MACE-MPA-0 (machine-learned potential) gives Li4Cu5 [I4/mmm] an incompressibility of 60 GPa.

CHGNet 0.3.0 (machine-learned potential) predicts that InO$_{4}$Sb [Cmmm] has an incompressibility of 137 GPa.

MACE-MPA-0 (machine-learned potential) gives RuCo2CuAl4 [R-3m] an incompressibility of 171 GPa.

MACE-MPA-0 (machine-learned potential) gives NaPbCoH6 [Cm] (remark: doubtful: it relaxed to a cell whose proportions differ from the given one's by over 8%) an incompressibility of 19 GPa.

PBEsol predicts that NpO$_{2}$ [Fm-3m] has an incompressibility of 221 GPa. When it is measured, the bulk modulus is 200 GPa (fluorite, high-pressure X-ray diffraction).

PBEsol predicts that AsO$_{6}$SbSr [P-31c] has an incompressibility of 109 GPa.

EAM (force field) predicts that Co$_{5}$FePd [R3m] has an incompressibility of 168 GPa.

PET-OMat-S (machine-learned potential) gives Co$_{2}$FePd [P4/nmm] an incompressibility of 171 GPa.